We ran MACE-MPA-0 (machine-learned potential) on WCoSi (Pnma) and found that its volume per atom is 12.3 Å³ per atom.
We ran r²SCAN0 on ceria (cerium dioxide) ((111) biaxial strain, ε = +1%) and found that its theoretical Eg is 4.57 eV. In experiments on unstrained CeO2 (fluorite, Fm-3m), the band gap is 3.23 eV (diffuse reflectance).
We ran r²SCAN+rVV10 on trigonal GeBi3SbS7 (P3m1) (remark: doubtful) and found that its hole conductivity effective mass (directional harmonic mean) is 0.658 m_e.
When cubic HfZr3S8 (P-43m) is calculated with SevenNet-0+D3(BJ) (machine-learned potential), the volume per atom is 20.1 Å³ per atom.